2H-NbSe2 (P63/mmc): theory against experiment

C11
- expt.: 106 GPa
- calculated, r2SCAN+rVV10: 152 GPa
- calculated, r2SCAN+D3(BJ): 151.2 GPa
- calculated, vdW-DF-C09: 146.4 GPa
- calculated, rVV10: 131.2 GPa

C44
- expt.: 19 GPa
- calculated, vdW-DF-C09: 6.78 GPa
- calculated, rVV10: 5.14 GPa
- calculated, r2SCAN+rVV10: 12.6 GPa
- calculated, r2SCAN+D3(BJ): 7.3 GPa

Debye temperature
- expt.: 224 K (layered hexagonal, single crystal, calorimetric, specific heat)
- expt.: 210 K
- calculated, r2SCAN+rVV10: 245 K

Plasma energy
- expt.: 1.21 eV (along c, from the integrated optical conductivity, on a single crystal)
- expt.: 2.71 eV (in the basal plane, conductivity sum rule to 8)
- calculated, r2SCAN, from the Fermi surface: 1.26 eV
- calculated, r2SCAN+rVV10: 1.53 eV
- calculated, r2SCAN, from the optical spectrum: 2.69 eV
- calculated, r2SCAN+rVV10, from the optical spectrum: 1.57 eV

Lattice constant c
- expt.: 12.554 Å (powder X-ray diffraction)
- expt.: 12.544 Å (2Ha-NbS2 type, 298 K)
- expt.: 12.54 Å (X-ray diffraction)
- expt.: 12.55 Å (2H)
- calculated, r2SCAN+D3(BJ): 12.9 Å
- calculated, rVV10: 12.97 Å
- calculated, r2SCAN+rVV10: 12.98 Å

Lattice constant a
- expt.: 3.44 Å (2H (C27))
- expt.: 3.45 Å (X-ray diffraction)
- expt.: 3.442 Å
- calculated, r2SCAN+rVV10: 3.463 Å
- calculated, r2SCAN+D3(BJ): 3.459 Å
- calculated, rVV10: 3.506 Å

Band gap
- expt.: 0 eV (a metal, no gap)
- calculated, DFT-HSE06: 0.00 eV
- calculated, rVV10: 0.00 eV
- calculated, vdW-DF3-opt1: 0.00 eV
- calculated, vdW-DF3-opt2: 0.00 eV
- calculated, DFT (LDA): 0.00 eV
- calculated, PBEsol+DMFT: 0.00 eV
- calculated, TPSS: 0.00 eV
- calculated, optB88-vdW: 0.00 eV
- calculated, SCAN: 0.00 eV
- calculated, DFT-PBEsol: 0.00 eV
- calculated, DFT-r2SCAN: 0.00 eV
- calculated, LDA (VWN): 0.00 eV
- calculated, vdW-DF-C09: 0.00 eV
- calculated, BEEF-vdW: 0.00 eV

Bulk modulus
- expt.: 41 GPa
- calculated, rVV10: 45.67 GPa
- calculated, r2SCAN+rVV10: 44.9 GPa
- calculated, r2SCAN+D3(BJ): 46.16 GPa
- calculated, DFT-r2SCAN: 33 GPa
- calculated, vdW-DF-C09: 49.32 GPa